Li2MgGe (space group F-43m) by revTPSS → cell volume per atom 16.5 Å³ per atom
C2H4N2S2 (space group P21/c), at 4 GPa by HSE06+D3(BJ) → cell volume per atom 10.1 Å³ per atom
Nb8Re (space group I4/mmm), at 12 GPa by GAM → cell volume per atom 16.7 Å³ per atom
TaRuCoGa (space group F-43m), -1% (111) biaxial strain by GGA-PBEsol → cell volume per atom 13.5 Å³ per atom
NaNbS3 (space group Amm2) by GGA-PBEsol → cell volume per atom 22.1 Å³ per atom
Pd4InGa5 (space group Cm) by r²SCAN → cell volume per atom 16.8 Å³ per atom
In2HfC (space group P63/mmc) by PET-OMAD-S (machine-learned potential) (remark: doubtful: it relaxed to a cell whose proportions differ from the given one's by over 8%) → cell volume per atom 18.1 Å³ per atom
Hf6IrGa2 (space group P-62m), at 8 GPa by LDA → cell volume per atom 17.8 Å³ per atom
NiTa2F12 (space group P-1) by rVV10 → cell volume per atom 13.6 Å³ per atom
Co2AlSn2 (space group P-3m1) by MS0 → cell volume per atom 15.6 Å³ per atom
Sr2Pd3CuBi4 (space group P-4m2) by HISS → cell volume per atom 25.2 Å³ per atom
manganese disulfide (space group P-3m1), +3.6% (0001) biaxial strain by r2SCAN+rVV10 → cell volume per atom 18.6 Å³ per atom; vs measured: unstrained MnS2 (Pa-3): volume 18.76 Å³/atom (diffraction)
CsRb3Pb2Sn2 (space group Pm) by GGA-PBEsol → cell volume per atom 42.5 Å³ per atom
carbon diselenide (space group Pbcn), at 2 GPa by HSE06+D3 → cell volume per atom 25.9 Å³ per atom
AlGaSe2 (space group Cm) by HSE06+D3 → cell volume per atom 25.3 Å³ per atom
U2Mo (space group I4/mmm) by HSE03 → cell volume per atom 18.4 Å³ per atom
SrSnS3 (space group Pm-3m) by HSE → cell volume per atom 24.7 Å³ per atom
Al2S3 (space group C2/c) by GGA-PBEsol → cell volume per atom 17.6 Å³ per atom
SrLa2S2F4 (space group I4/mmm) by GGA-PBEsol → cell volume per atom 17.6 Å³ per atom
K3Zn2F7 (space group I4/mmm) by r²SCAN → cell volume per atom 14.4 Å³ per atom; vs measured: volume 14.60 Å³/atom (diffraction)
Ga7P2Bi2Sb3 (space group R3m) by GGA-PBEsol → cell volume per atom 26.9 Å³ per atom
C5H4Br2OS2 (space group C2/c) by SevenNet-0+D3(BJ) (machine-learned potential) → cell volume per atom 14.5 Å³ per atom; vs measured: volume 15.00 Å³/atom (100 K, diffraction)
GaAlSb2 (space group Pmm2) by r²SCAN → cell volume per atom 29.2 Å³ per atom
TaMo3Ru10Co2 (space group I4/mmm), at 5 GPa by PET-MAD-S 1.6 (machine-learned potential) → cell volume per atom 13.5 Å³ per atom
C6H10F6N2Si (space group P2/c), at 4 GPa by PET-MAD-S 1.6+D3(BJ) (machine-learned potential) → cell volume per atom 8.0 Å³ per atom; vs measured: C6H10F6N2Si (P2/c) at ambient pressure: volume 9.40 Å³/atom (100 K, diffraction)
Y6Sc2O (space group Fm-3m) by TM → cell volume per atom 26.6 Å³ per atom
Mg3Cd3S4Se2 (space group P3m1) by HSE → cell volume per atom 25.2 Å³ per atom
SrMgSn2Se4 (space group Imma), Imma-type order, 62% pairs of dissimilar atoms by PET-OMAD-S (machine-learned potential) → cell volume per atom 25.9 Å³ per atom
Mo3GeSi5 (space group I4mm) by r²SCAN → cell volume per atom 13.7 Å³ per atom
Ba2CPNIBr (space group Pm) by r²SCAN → cell volume per atom 32.7 Å³ per atom
Na2TlBr3 (space group Immm) by mBEEF → cell volume per atom 30.8 Å³ per atom
alpha-zinc pyrovanadate (space group C2/c) by r²SCAN → cell volume per atom 13.2 Å³ per atom; vs measured: Zn2V2O7 (C2/m): volume 12.71 Å³/atom (diffraction)